Benchmark for Pb5Ge3O11 (P3)

C66: calculated: r2SCAN+rVV10 22.7 GPa; revPBE 16.6 GPa; GGA-PBE 18.3 GPa; r2SCAN0 22.5 GPa; DFT-LDA 21.6 GPa; PBE0 20.4 GPa; HSE 20.2 GPa; r²SCAN 21.4 GPa; r2SCANh 21.9 GPa; optB88-vdW 21.2 GPa; HSEsol 21.8 GPa; GGA-PBEsol 19.6 GPa; PBE+D3 18.2 GPa; rev-vdW-DF2 20.8 GPa | lab: 21.1 GPa (298 K, ultrasonic)
C11: calculated: DFT-LDA 70.2 GPa; GGA-PBEsol 65.4 GPa; GGA-PBE 60 GPa; BLYP 55.7 GPa; HSEsol 69.5 GPa; vdW-DF3-opt2 67.3 GPa; optB88-vdW 68.5 GPa; RPBE 49.2 GPa; r2SCANh 69.3 GPa; revTPSS 59.3 GPa; HSE 63.3 GPa; PBE0 64.1 GPa; r²SCAN 68.2 GPa; revPBE 51.6 GPa | lab: 68 GPa (298 K, ultrasonic); 67.8 GPa (298 K, ultrasonic pulse superposition)
Bulk modulus: calculated: BLYP 26 GPa; DFT-LDA 42.2 GPa; r2SCANh 37.4 GPa; MS2 37.2 GPa; r²SCAN 37.5 GPa; RPBE 22.4 GPa; LAK 38.9 GPa; GGA-PBE 31.1 GPa; HSE 31.7 GPa; GGA-PBEsol 37 GPa; vdW-DF3-opt2 38.9 GPa; rVV10 41.9 GPa; B3LYP 28.5 GPa; PBE0 32.3 GPa | lab: 39.44 GPa (trigonal, single crystal, 298 K, Hill average of single-crystal constants, adiabatic, resonance)
Lattice constant a: calculated: r²SCAN 10.28 Å; DFT-LDA 10.08 Å; PBE0 10.36 Å; HSE 10.37 Å; r2SCANh 10.27 Å; revTPSS 10.31 Å; BEEF-vdW 10.51 Å; optB86b-vdW 10.26 Å; GGA-PBEsol 10.25 Å; GGA-PBE 10.46 Å; AM05 10.34 Å; r2SCAN0 10.25 Å; MS2 10.26 Å; rVV10 10.35 Å | lab: 10.19 Å (ferroelectric, trigonal P3); 10.229 Å (298 K, diffraction)
C13: calculated: GGA-PBE 12.1 GPa; GGA-PBEsol 16.8 GPa; PBE0 11.5 GPa; rVV10 22 GPa; revPBE 7.4 GPa; r²SCAN 16.2 GPa; optB88-vdW 19.3 GPa; B3LYP 9.1 GPa; HSE 11.1 GPa; DFT-LDA 22.2 GPa; revTPSS 14.7 GPa; rev-vdW-DF2 18.1 GPa; vdW-DF-cx 18.9 GPa; HSEsol 15 GPa | lab: 18.9 GPa (298 K, ultrasonic); 17.9 GPa (298 K, ultrasonic pulse superposition)
Volume: calculated: AM05 17.54 Å³/atom; DFT-LDA 16.24 Å³/atom; rVV10 17.63 Å³/atom; GGA-PBEsol 17.06 Å³/atom; optB88-vdW 17.41 Å³/atom; HSE06+D3 16.67 Å³/atom; r2SCAN+rVV10 16.72 Å³/atom; PBE0 17.65 Å³/atom; r²SCAN 17.23 Å³/atom; PBE+D3 17.53 Å³/atom; LAK 17.98 Å³/atom; r2SCAN0 17.07 Å³/atom; rev-vdW-DF2 17.33 Å³/atom; vdW-DF-cx 16.96 Å³/atom | lab: 16.76 Å³/atom (diffraction); 16.95 Å³/atom (298 K, diffraction)